Within DFT-r2SCAN, Lu2FeZnO6 (space group R-3) is found to have a density of states within about 0.2 eV of the Fermi level of 0.183 states/eV per atom, a spin polarisation near the Fermi level of 100 % and a largest spin moment on one atom of 3.446 μB. monoclinic CaAsO2Cl (space group P21/m, #11) was studied in PBEsol+D3(BJ), where its electron effective mass equals 0.72 electron masses. tetragonal HfTeH2 (space group I4mm, #107) was studied in LDA+SOC, where its calculated smallest direct gap equals 1.605 eV. Within HSE06+D3(BJ), orthorhombic CN2OS2 (space group P212121, #19) is found to have a volume of 17.7 Å³ per atom. In experiments on unstrained BaO (cubic, Fm-3m), the refractive index is 1.9841 (single crystal, at 589 nm, 298 K). In experiments on unstrained BaO (rocksalt, Fm-3m), the electronic permittivity is 3.83. NiAs-type BaO (space group P63/mmc, #194) (uniaxial ε_[1-100] = +2.4%, ε⊥ = 0) was studied in DFT-r2SCAN, where its lowest optical phonon at the zone centre (negative if imaginary) equals 75.39 cm⁻¹, its mean electronic relative permittivity equals 4.147 and its long-wavelength refractive index (mean over directions) equals 2.036. cubic MgWF6 (space group Fm-3m, #225) was studied in DFT (LDA), where its volume equals 14.6 Å³ per atom. Within r2SCAN+D3(BJ)-ATM, orthorhombic SbSeBr (space group Cmc21, #36) is found to have a volume of 30.2 Å³ per atom. Within HISS, TiZrSeTe3 (space group P3m1) is found to have a calculated band gap of 0.37 eV. Within DFT-r2SCAN, tetragonal MgS (space group P42/mnm, #136) (+2% biaxial strain parallel to (110), zero out-of-plane strain) is found to have an energy relative to the unstrained cell of 7.672 meV/atom and a mean in-plane stress, positive in tension of 2.567 GPa. tetragonal NaGaO2 (space group I-42d, #122) (-2% isotropic strain within the (100) plane) was studied in DFT-r2SCAN (remark: without LO-TO splitting), where its highest zone-center phonon equals 745 cm⁻¹. Within r2SCAN+rVV10, hexagonal ZrRh2 (space group P63/mmc, #194) is found to have a volume of 15.9 Å³ per atom. Experiment gives unstrained MoTe2 (P63/mmc) a volume of 24.96 Å³/atom (diffraction). 2H-MoTe2 (space group P63/mmc) (+2% uniaxial strain along [11-20]) was studied in rev-vdW-DF2, where its volume equals 25.9 Å³ per atom. trigonal MgHg3Te4 (space group P3m1, #156) was studied in DFT (LDA), where its volume equals 33.3 Å³ per atom. cubic Pb6SiO8 (space group F-43m, #216) (using the Sn6SiO8 cell parameters) was studied in DFT-HSE06, where its calculated smallest direct gap equals 3.184 eV and its median energy of the optical transitions equals 6.689 eV. Li2Ga2S3Se (space group C2) (+2.25% shear strain between [001] and [010]) was studied in DFT-PBEsol, where its lowest optical phonon at the zone centre (negative if imaginary) equals 90.43 cm⁻¹, its mean electronic relative permittivity equals 5.296 and its long-wavelength refractive index (mean over directions) equals 2.301. Within PBEsol+D3(BJ), tetragonal Li2BaSe2 (space group I4/mmm, #139) is found to have a formation energy of -1.61 eV per atom.